DFT results

r²SCAN+rVV10 gives ZrPt4S7Se3 [P3m1] a lattice constant a of 3.620 Å, a lattice constant c of 26.56 Å, a density of 7.346 g/cm³, a mean distance to the nearest neighbour of 2.455 Å, a shortest distance from S to its first shell of neighbours of 2.403 Å and a longest distance from S to its first shell of neighbours of 2.548 Å. Measurements on C20H16Br2 (P-1) at ambient pressure find a volume of 10.60 Å³/atom (133 K, diffraction). r²SCAN+D3(BJ) gives C₂₀H₁₆Br₂ [P1̄] (at a pressure of 3 GPa) a volume of 8.8 Å³ per atom.